With DFT (r2SCAN), we obtain for AuSn (P2/m, no. 10) a volume of 21.8 Å³ per atom. Experiment gives AuSn (P63/mmc) a volume of 22.35 Å³/atom (diffraction). With rigid-ion Morse (force field), we obtain for SnGeO4 (Pmn2_1, no. 31) a volume of 10.6 Å³ per atom.